At the r²SCAN+rVV10 level, Rb3YF6 (space group Fm-3m) shows a computed band gap Eg of 6.58 eV.
At the DFT-r2SCAN level, CaPdCd (space group Pnma) shows a transport spin polarisation Pt (negative for minority spin) of 0.0 % and a plasma energy ratio max(ħω_p)/min(ħω_p) of 1.08.
At the DFT-r2SCAN level, GaIr2Ta (space group I4/mmm, #139) shows a formation enthalpy of -0.66 eV per atom.
At the r²SCAN, from the Fermi surface level, SiTaTi2 (space group I-4, #82) shows a mean plasma frequency of 1.23 eV.
According to DFT-r2SCAN, Lu2S (space group P-3m1, #164) has a mass per unit volume of 8.99 g/cc, an E_compound − E_competing phases of -5 meV/atom, a cohesive energy (E_coh) of 5.25 eV per atom and a N(EF) of 0.81 per eV per atom.
According to PET-OMAD, anharmonic (SCPH), static frequency at 300 K (on a structure that the potential relaxed and DFT didn't), KNaO4Rb2 (space group P-6m2, #187) (temperature: 300) has a static frequency of the lowest Γ-point optical phonon at 300 K from SCPH with a machine-learned potential of 22 cm-1.
According to DFT-HSE06, CaO5SiSn (space group C2/c, #15) has a computed band gap Eg of 5.41 eV.
According to DFT-r2SCAN, AgHfTe3Tl (space group C2/m, #12) (without spin polarization) has a formation enthalpy of -0.54 eV per atom.
At the DFT-PBEsol level, TbOsPO (space group P4/nmm) shows a constant-volume pressure rise per kelvin at 300 K from DFT-PBEsol of 2.58 MPa/K and an absolute value of the average CLTE at 300 K, calculated with PBEsol of 7.1 ×10⁻⁶ K⁻¹.
At the a calculation of effective masses (r²SCAN on HSE06's structure, without spin-orbit coupling) level, thiogallate-type GeHg2Se4 shows a mh* along the lightest direction of 0.71 m0, a maximum eigenvalue of the hole effective-mass tensor of 0.80 m0, a vertical energy spacing from the valence band edge to the next band below of 0.00 eV, a minimum energy separation to the next conduction band for states near the CBM of 1.67 eV, a minimum splitting between the top two valence bands near the VBM of 0.00 eV and an average effective mass of the heavier carrier (r2SCAN) of 0.74 m0.
At the DFT-HSE06 level, cesium lead iodide (space group P63/mmc, #194) shows a computed band gap Eg of 2.38 eV.
At the DFT-r2SCAN level, Ag2BaCuTe3 (space group C2/m, #12) shows a mass per unit volume of 6.87 g/cc, an E_compound − E_competing phases of 68 meV/atom, a cohesive energy (E_coh) of 3.26 eV per atom and a N(EF) of 0.07 per eV per atom.
According to DFT-HSE06, KMo2O9V (space group Cm, #8) has a computed band gap Eg of 3.29 eV.
According to r²SCAN+rVV10, tetrathallium mercury hexaiodide (space group P4/mnc, #128) has a V/N of 36.7 Å^3/atom. In experiments on it, the volume is 37.56 Å³/atom (diffraction).
According to DFT-r2SCAN, InSiTe3 (space group R-3, #148) has a computed Kane energy parameter of the lowest vertical band-to-band transition of 0.09 eV.
At the G0W0 from r²SCAN level, Al4InSb5 (space group Imm2, #44) shows a minimum direct G0W0 band gap (r2SCAN starting point) of 1.84 eV and a lowest direct bandgap relative to the fundamental bandgap (one-shot GW from r2SCAN) of 0.14 eV.
According to HSE06+D3, KPS2 (space group C2/c, #15) has a computed band gap Eg of 1.91 eV.
At the r²SCAN+rVV10 level, CsCu2O2Rb (space group Amm2, #38) shows a magnetic moment of 0.00 μ_B/atom.
According to r²SCAN+rVV10, Ca2Cl7Cs3 (space group I4/mmm, #139) has a formation enthalpy of -2.63 eV per atom.
At the DFT-r2SCAN level, CaSb2Sr2 (space group P-3m1, #164) shows a formation enthalpy of -1.19 eV per atom.
According to DFT-r2SCAN, Pd3Te2 (space group Cmcm) has a solar absorptance of a flat surface of 35 %, a localized surface plasmon resonance quality factor −ε1/ε2 at 633 nm of 0.83, a reflectance R at λ = 633 nm of 66 % and a light transmittance τv of a layer of thickness 10 nm under daylight illumination of 38 %.
At the DFT-HSE06 level, LiNa2S4Ta (space group I-42m, #121) shows a computed band gap Eg of 3.18 eV.
According to DFT-PBEsol, Cu2NaO4Y (space group P4/mmm, #123) has a mass per unit volume of 5.50 g/cc and a N(EF) of 0.19 per eV per atom.
According to r²SCAN+D3, 3R-CNb2S2 has a magnetic moment of 0.00 μ_B/atom.